Calculated properties

PtSnS2Se2 (space group Pm) by PET-MAD-S 1.6+D3(BJ) (machine-learned potential) => volume 22.2 Å³ per atom
Fe2GeSi (space group Pmn21) by GGA-PBEsol => calculated band gap 0.00 eV
CsICl2 (space group R-3m), substitutional Te on the I site, site fraction 1/8 by PBE+D3(BJ) (remark: doubtful: it includes the strain energy of another functional's geometry) => substitution energy 1.37 eV
(010)-oriented W3GeSi5 surface (space group Fmm2), 6.9 Å thick by r2SCAN+rVV10 (remark: doubtful: it includes the strain energy of another functional's geometry) => surface energy 2.74 J/m²
vacancy-ordered double perovskite SnCs2Cl6 by GGA-PBE => calculated band gap 2.67 eV [experiment: optical gap = 4.89 eV (powder, diffuse reflectance)]
wurtzite GaAs (space group P63mc) by RPBE => calculated band gap 0.62 eV [experiment: GaAs (cubic, F-43m): band gap = 1.42 eV (direct)]
Ga2SeS (space group P3m1), neutral antisite Ga on the Se sublattice (site 2 of 2), 32-atom simulation cell by PBE+D3(BJ) => mean outward shift of the defect site's first shell of neighbours 0.100 Å, largest shift of a host atom 0.139 Å
Au3Ag (space group C2/m) by EAM (force field) => volume 16.8 Å³ per atom
AuBiO3 (space group Ama2), substitutional N on the O site (1-fold site), 16.7% N substitution by GGA-PBEsol (remark: doubtful) => mean distance from the doped site to its nearest neighbour 1.993 Å
(11-20)-oriented SiGe surface (space group P-3m1), 5.9 Å thick hydrogen-passivated film by GGA-PBE => ionization potential 5.08 eV
(001)-oriented MgNaAs surface (space group P4/nmm), 14.2 Å thick by rev-vdW-DF2 (remark: doubtful: it includes the strain energy of another functional's geometry) => surface energy 0.36 J/m²
In4Ca4SbAs3 (space group R3m), substitutional P on the Sb site, site fraction 1/4 by HSE => calculated gap between filled and empty levels 0.068 eV